With HSE06, we obtain for ordered In0.75Ga0.25P0.75As0.25 (#38) a computed minimum direct band gap of 1.187 eV.
With AK13, we obtain for ScCu3In2O6 (P-3m1) a computed minimum direct band gap of 1.688 eV.
With PBEsol, we obtain for ZnPtMg2Sr (#107) a formation energy per atom of -0.46 eV per atom.
With PET-OMAD-S (machine-learned potential), we obtain for Cd5S4Te (I-4m2) a formation energy per atom of -0.56 eV per atom.
Calculations on MoV2TaO6 (#146) (at a pressure of 5 GPa) with HSE06 (remark: doubtful) yield a highest spin magnetic moment among all atomic sites of 2.489 Bohr magnetons.
Calculations on PdKCsGe2 (#187) (+1% biaxial strain parallel to (10-10)) with SOGGA yield a V/N of 41.2 A^3/atom.
Calculations on fluorite-type LuH2 (#225) (applied [001]–[110] shear of +1.5%) with PET-OMat-S (machine-learned potential) (remark: without LO-TO splitting) yield an ω_max(Γ) of 1186 1/cm. In the lab, unstrained LuH2 (Fm-3m) shows a highest zone-centre phonon of 1200 cm⁻¹ (powder, Raman spectroscopy).
With r²SCAN, we obtain for CaCuO2 (P4/mmm) (+2% uniaxial strain along [100], other dimensions held) a ⟨d_NN⟩ of 2.068 angstrom, a distance from calcium to the closest atom in its first coordination shell of 2.485 angstrom and a distance from Ca to its farthest first-shell neighbor of 2.515 angstrom.
With vdW-DF-C09, we obtain for CdCa2IBr5 (#8) (uniaxial strain ∥ [010]: +2.4%, transverse dimensions constant) an E_strained − E_unstrained of 2.674 meV per atom and an axial stress under uniaxial loading (tensile positive) of 1.141 GPa.
With HSE06, we obtain for Ni2Nb (#63) (remark: doubtful) a formation energy per atom of -0.22 eV per atom.
Calculations on CaRaSeTe (#160) with r²SCAN yield a lattice constant a of 4.654 angstrom, a lattice constant c of 23.09 angstrom, a ρ_calc of 5.438 g/cm³, a ⟨d_NN⟩ of 3.206 angstrom and an average distance between Ca and its 6 nearest neighbours of 3.167 angstrom.
With rev-vdW-DF2, we obtain for AuNi4Sc (#216) (+3.6% strain applied along the [111] axis) a V/N of 13.2 A^3/atom.
Calculations on Pb3La6O2 (#139) (in the unit cell of La6Sn3O2) with MACE-MPA-0 (machine-learned potential) (remark: without LO-TO splitting) yield an ω_max(Γ) of 233 1/cm.
With vdW-DF3-opt2, we obtain for AuCa2O2Br (#166) (-1.5% biaxial strain parallel to (0001)) a V/N of 19.2 A^3/atom.
Calculations on Lu4Sr3O9 (#146) with HSE06 yield a computed bandgap of 4.99 eV.
Calculations on ZrYSb (#139) with SevenNet-0 (machine-learned potential) yield a V/N of 25.5 A^3/atom.
With PET-MAD-S 1.6+D3(BJ) (machine-learned potential), we obtain for GeAsSe (#52) a min. optical phonon freq. at Γ (imag. as negative) of 23.41 1/cm.
Calculations on NiZr3O (#63) (+0.75% biaxial strain parallel to (010)) with PET-OMAD-S (machine-learned potential) yield a min. optical phonon freq. at Γ (imag. as negative) of 102.8 1/cm.
With SevenNet-l3i5 (machine-learned potential), we obtain for SrOs2O6 (P-31m) (+1% biaxial strain in the (0001) plane) (remark: without LO-TO splitting) an ω_max(Γ) of 647 1/cm.
Calculations on LuNaSb2O6 (#146) with PBEsol (remark: doubtful: two programs disagree under PBEsol) yield a V/N of 13.8 A^3/atom.
Calculations on Sn2GaCuO6 (#146) with vdW-DF-cx yield a computed bandgap of 0.00 eV.
Calculations on Ge (#96) (+3% biaxial strain parallel to (001)) with LAK yield a V/N of 23.6 A^3/atom. Measurements on unstrained Ge (P43212) find a volume of 20.45 Å³/atom (diffraction).
Calculations on chalcopyrite CdGeAs2 with r²SCAN yield a highest Γ-point phonon frequency of the simulation cell of 261.9 1/cm.
With HSE06, we obtain for AlIn6N7 (#119) a computed bandgap of 0.86 eV.
With PBEsol, we obtain for GaAl3As2P2 (P3m1) a min. optical phonon freq. at Γ (imag. as negative) of 53.59 1/cm.
With HSE06, we obtain for Nb2MgO6 (#12) (in the unit cell of MgV2O6) a ⟨d_NN⟩ of 1.825 angstrom and an average of the 5 shortest interatomic distances from the Nb site of 1.920 angstrom.
With LDA, we obtain for cubic CdCsCl3 an effective mass of electrons of 0.24 m0.
With rVV10, we obtain for MoHfS4 (#15) a formation energy per atom of -1.14 eV per atom.
With r2SCAN-L, we obtain for IrPt (Pmma) a formation energy per atom of 0.18 eV per atom.
With PBEsol, we obtain for Al3Cu4Mo (#123) (remark: without LO-TO splitting) an ω_max(Γ) of 363 1/cm.
With HSE06, we obtain for ordered Hg0.25Zn0.75Se0.75Te0.25 (#156) a computed bandgap of 0.22 eV.
With r²SCAN, we obtain for RbSbCl3F (#1) a min. optical phonon freq. at Γ (imag. as negative) of 40.47 1/cm, a mean electronic dielectric constant ε_∞ of 2.707 and a long-wavelength index of refraction (isotropic average) of 1.645.